1. CaMn3Ti4O12 (Im-3, No. 204): r2SCAN shear modulus 114 GPa, Young's modulus 290 GPa
2. HgTe (F-43m, No. 216): r²SCAN+rVV10 shear modulus 13.2 GPa, Young's modulus 36 GPa; vs experiment: shear modulus 14.7 GPa, Young's modulus 39.4 GPa (290 K, Hill average from single-crystal stiffnesses)
3. RbK2Ag3Sb2 (R-3m, No. 166): r²SCAN+rVV10 shear modulus 13 GPa, Young's modulus 33 GPa
4. CdGa2SiAs4 (I-42m, No. 121): r2SCAN shear modulus 41 GPa, Young's modulus 103 GPa